{"formula": "hexagonal Ni2Mo3O8", "sg": "No. 186", "case": "[0001] axis strained uniaxially by +1%", "xc": "SOGGA", "remark": "doubtful: a label or description may not fit the structure that was computed", "electronic DOS in a window of about ±0.4 eV centered on the Fermi energy [states/eV per atom]": 0.406, "spin polarisation of the electronic states near the Fermi level [%]": -43.99, "maximum site-projected spin moment [Bohr magnetons]": 1.480, "observed": "unstrained Ni2Mo3O8 (hexagonal, polar honeycomb M2Mo3O8 type, P63mc): ordered moment 1.1 μB (single crystal, for Ni, 2 K, single-crystal neutron diffraction)"}
{"formula": "triclinic CaLa3Pt2Si2", "sg": "No. 1", "xc": "BEEF-vdW", "electronic DOS in a window of about ±0.4 eV centered on the Fermi energy [states/eV per atom]": 0.785}